When bismuthyl iodate [Pca2_1, No. 29] is calculated with HSE06+D3, the lattice parameter along the a axis is 5.582 Å, the b-axis lattice constant is 10.987 Å and the unit-cell parameter c is 5.665 Å. Experiment gives BiO(IO3) (Pca21) a = 5.658, b = 11.039, c = 5.748 Å (296 K, diffraction, on the paper's own axes).

When platinum manganese [P4/mmm, No. 123] is calculated with r²SCAN+D3, the lattice parameter along the a axis is 2.819 Å and the unit-cell parameter c is 3.644 Å. Experiment gives it a = 2.83, c = 3.665 Å (L1_0, primitive tetragonal cell).

We ran BLYP on In3Pd2 [P-3m1, No. 164] and found that its lattice parameter along the a axis is 4.750 Å and its unit-cell parameter c is 5.754 Å. As measured, In3Pd2 (P-3m1) has a = 4.53, c = 5.5 Å (D5_13 type).

When In2Ba2Se5 [Pbca, No. 61] is calculated with optB88-vdW, the lattice parameter along the a axis is 12.341 Å, the b-axis lattice constant is 13.744 Å and the unit-cell parameter c is 13.276 Å. Experiment gives it a = 12.225, b = 13.657, c = 13.182 Å (diffraction, on the paper's own axes).